In2Pd3S2 in R-3m, No. 166, neutral In-site vacancy (6-fold site), 28-atom cell; r2SCAN; D(E) averaged from about 0.4 eV below to about 0.4 eV above EF 0.415 states/eV per atom
Mo2NbW5 in C2/m, No. 12, neutral W-site vacancy (next to 2 Nb and 6 W), 24-atom cell; r2SCAN; D(E) averaged from about 0.4 eV below to about 0.4 eV above EF 0.559 states/eV per atom
L12 Fe3Ge; r2SCAN+SOC; D(E) averaged from about 0.4 eV below to about 0.4 eV above EF 0.462 states/eV per atom; largest atomic spin magnetic moment 2.711 Bohr magnetons; maximum absolute local orbital moment 0.053 Bohr magnetons; vs experimental value: ordered moment 2.2 μB (for Fe, by magnetisation measurements)
BaLaSb in I4/mmm, No. 139, Bi incorporated on the Sb sublattice, 1 in 10; r2SCAN+SOC; D(E) averaged from about 0.4 eV below to about 0.4 eV above EF 1.056 states/eV per atom
As3Ge3Sc10 in P-62m, No. 189; MS2; D(E) averaged from about 0.4 eV below to about 0.4 eV above EF 0.681 states/eV per atom
As4Ca2Cu3Mg in C222, No. 21, Co incorporated on the Cu sublattice (4-fold site), 1 in 9; PBEsol; D(E) averaged from about 0.4 eV below to about 0.4 eV above EF 0.277 states/eV per atom; near-EF spin polarization -40.39 %; net magnetic moment of the simulation cell (spin only) 1.761 Bohr magnetons; largest atomic spin magnetic moment 1.278 Bohr magnetons
BaFeP in P4/nmm, No. 129; HSE12s; D(E) averaged from about 0.4 eV below to about 0.4 eV above EF 0.598 states/eV per atom
S8Se2TaW4 in P1, No. 1, As incorporated on the Se sublattice (site 2 of 2), 1 in 4; HSE12s (remark: doubtful: the average over energy may be far from the value at the Fermi level itself, and can even change the other way); D(E) averaged from about 0.4 eV below to about 0.4 eV above EF 0.247 states/eV per atom
FeNi2Rh in P4/mmm, No. 123, neutral Rh-site vacancy, 32-atom cell; r2SCAN; D(E) averaged from about 0.4 eV below to about 0.4 eV above EF 0.672 states/eV per atom; near-EF spin polarization -41.04 %; net magnetic moment of the simulation cell (spin only) 42.67 Bohr magnetons; largest atomic spin magnetic moment 3.299 Bohr magnetons
BaSnZn in P6_3/mmc, No. 194, Al incorporated on the Zn sublattice, 1 in 8; HSE06; D(E) averaged from about 0.4 eV below to about 0.4 eV above EF 0.306 states/eV per atom
2H-NbS2, Sc incorporated on the Nb sublattice, 25% Sc; LDA (VWN); D(E) averaged from about 0.4 eV below to about 0.4 eV above EF 0.690 states/eV per atom
HfPtTe4 in P-3m1; rev-vdW-DF2 (remark: doubtful); D(E) averaged from about 0.4 eV below to about 0.4 eV above EF 0.255 states/eV per atom
MoS4V, sheet; HSE06; D(E) averaged from about 0.4 eV below to about 0.4 eV above EF 0.296 states/eV per atom
Ni3RuSi4 in R3, No. 146; WC; D(E) averaged from about 0.4 eV below to about 0.4 eV above EF 0.304 states/eV per atom
C2PSnTi4 in P-6m2, No. 187, W incorporated on the Ti sublattice (site 2 of 2), 1 in 16; r2SCAN+SOC; D(E) averaged from about 0.4 eV below to about 0.4 eV above EF 0.362 states/eV per atom
Ag3Cu4 in R3, No. 146, Au incorporated on the Cu sublattice (site 1 of 2), 1 in 16; r2SCAN+SOC; D(E) averaged from about 0.4 eV below to about 0.4 eV above EF 0.276 states/eV per atom
Sn5Sr3 in Cmcm, No. 63, Ga incorporated on the Sn sublattice (11-fold site), 1 in 20; PBEsol; D(E) averaged from about 0.4 eV below to about 0.4 eV above EF 0.407 states/eV per atom
N5V2W3 in Cm, No. 8, Sb incorporated on the W sublattice (site 2 of 3), 1 in 9; vdW-DF3-opt1; D(E) averaged from about 0.4 eV below to about 0.4 eV above EF 0.273 states/eV per atom
Cu2Ta3 in Fmmm, No. 69; LDA; D(E) averaged from about 0.4 eV below to about 0.4 eV above EF 0.582 states/eV per atom
CrRh2Pt3 in Cm; LDA; D(E) averaged from about 0.4 eV below to about 0.4 eV above EF 1.347 states/eV per atom; largest atomic spin magnetic moment 0.001 Bohr magnetons
Hf2Ni3 in Cmce; r2SCAN; D(E) averaged from about 0.4 eV below to about 0.4 eV above EF 0.872 states/eV per atom
NbSn3S8 in P3m1; r2SCAN+SOC; D(E) averaged from about 0.4 eV below to about 0.4 eV above EF 0.185 states/eV per atom
TiFeCo4 in F-43m, Cu substituting for Co, 1 in 16; PBEsol (remark: doubtful); D(E) averaged from about 0.4 eV below to about 0.4 eV above EF 1.187 states/eV per atom; near-EF spin polarization -56.84 %; net magnetic moment of the simulation cell (spin only) 27.67 Bohr magnetons; largest atomic spin magnetic moment 2.761 Bohr magnetons
Cu3Ta in P4/mmm, No. 123, Ni incorporated on the Cu sublattice (13-fold site), 1 in 24; HSE06; D(E) averaged from about 0.4 eV below to about 0.4 eV above EF 0.477 states/eV per atom
Pt5Sc2Zn in Pbam, No. 55; OFR2; D(E) averaged from about 0.4 eV below to about 0.4 eV above EF 0.163 states/eV per atom
BiTi3 in Pm-3n, No. 223, Mg incorporated on the Bi sublattice, 1 in 8; SCAN; D(E) averaged from about 0.4 eV below to about 0.4 eV above EF 1.449 states/eV per atom
AgInZn in P3m1, No. 156, neutral In-site vacancy, 27-atom cell; HSE06 (remark: doubtful); D(E) averaged from about 0.4 eV below to about 0.4 eV above EF 0.290 states/eV per atom
Al2CuNi3 in Cmmm, No. 65, neutral Ni-site vacancy (next to 6 Al, 2 Cu and 4 Ni), 36-atom cell; r2SCAN+rVV10; D(E) averaged from about 0.4 eV below to about 0.4 eV above EF 0.451 states/eV per atom
ZrWC2 in P3; r2SCAN; D(E) averaged from about 0.4 eV below to about 0.4 eV above EF 0.397 states/eV per atom
AsIn4N2P in P3m1, No. 156, neutral N-site vacancy (site 2 of 2), 32-atom cell; r2SCAN; D(E) averaged from about 0.4 eV below to about 0.4 eV above EF 0.144 states/eV per atom
Ir3Nb in Pm-3m, No. 221, Bi incorporated on the Ir sublattice, 1 in 24; r2SCAN; D(E) averaged from about 0.4 eV below to about 0.4 eV above EF 0.389 states/eV per atom
CsCl-type CoSi, Zn incorporated on the Co sublattice, 12.5% Zn; revTPSS; D(E) averaged from about 0.4 eV below to about 0.4 eV above EF 0.676 states/eV per atom; near-EF spin polarization -20.32 %; net magnetic moment of the simulation cell (spin only) 1.458 Bohr magnetons; largest atomic spin magnetic moment 0.243 Bohr magnetons